Simulation summary

formula  space group  system  expt.  functional  remark  result
Sn$_2$GeSiO$_8$  I$\bar{4}$, no. 82  -  -  SevenNet-0 (machine-learned potential)  -  min. optical phonon freq. at Γ (imag. as negative) 91.59 cm⁻¹
Ag$_5$Pt  P$\bar{6}$2m, no. 189  -  -  EAM (force field)  -  bulk modulus K 121 GPa
LuSnO  P4/nmm  -  -  MACE-MPA-0 (machine-learned potential)  -  G$_H$ 26.86 GPa; polycrystalline Young's modulus (Hill) 71.93 GPa; elastic tensor component C$_{11}$ 112.9 GPa; elastic tensor component C$_{12}$ 40.90 GPa; elastic tensor component C$_{13}$ 59.53 GPa; elastic tensor component C$_{33}$ 133.1 GPa
CdHfO3  R-3  -  -  LDA  -  CBM effective mass 0.42 m_e
C26H26S2  P-1  at 1 GPa  C26H26S2 (P-1) at ambient pressure: volume = 9.44 Å³/atom (120 K, diffraction)  HSE06+D3(BJ)  -  cell volume per atom 8.5 Å³/atom
anticotunnite Li$_2$O  -  +0.75% uniaxial strain parallel to [001]  -  PBEsol  doubtful  harmonic average of the effective mass of holes over crystal directions 1.500 m_e
TiSnPt2S8  C2/m  -  -  PBEsol  -  formation energy from the elements -0.60 eV atom⁻¹
RuAg  R$\bar{3}$m, no. 166  -  -  PET-OMat-S (machine-learned potential)  -  cell volume per atom 15.5 Å³/atom
Ni$_2$PtCoSi$_4$  I4mm, no. 107  -  -  r2SCAN  -  cell volume per atom 12.0 Å³/atom
GaSb$_2$Se  R3m, no. 160  under +1.8% shear between [0001] and [11$\bar{2}$0]  -  vdW-DF-cx  -  density of states within about 0.2 eV of the Fermi energy 0.427 states/eV per atom; average Fermi velocity 6.317 10⁵ m/s; strain energy 0.019 meV per atom; tangential stress 0.064 GPa
delta′-Ti2N  I41/amd  +1.5% biaxial strain in the (110) plane  -  r2SCAN  -  computed energy gap 0.00 eV
Hf$_2$Li$_4$Se$_5$S  Pm, no. 6  -  -  PBEsol  -  CBM effective mass 0.55 m_e